First-principles data

r2SCAN predicts that Li2Mn(CO3)F2 (No. 55) has a compression modulus of 71 GPa.
r²SCAN+U gives NaFe3(SO4)2(OH)6 (No. 5) a volume of 9.9 A^3/atom. In the lab, NaFe3(SO4)2(OH)6 (R-3m) shows a volume of 9.86 Å³/atom (diffraction).
r2SCAN predicts that La2Zr2O5S2 (No. 139) has a magnetization M of 0.00 μB/atom.
r2SCAN gives NaBa3Ca3 (No. 107) a formation energy per atom of 0.01 eV atom⁻¹.
r2SCAN predicts that NaSrCa2Nb4O12 (No. 59) has a minimum plasma energy over polarizations of 3.94 eV, a second-highest principal plasma energy divided by the highest of 0.98, a solar absorptivity of a planar surface of 45 %, a visible light transmission (VLT) at 10 nm film thickness of 98 %, a plasmonic quality factor −ε_1/ε_2 at 633 nm of 0.67 and an optical reflectance for 633 nm light of 38 %.
HSE06 gives SrSiTeO6 (No. 149) a theoretical minimum direct band gap of 5.69 eV.
r2SCAN gives CuAl2Si2As5 (No. 5) a compression modulus of 81 GPa.
r²SCAN with the coupling to phonons gives Hf2ZrTiN4 (No. 166) a Sommerfeld constant γ from r2SCAN of 11.74 mJ/(mol K²).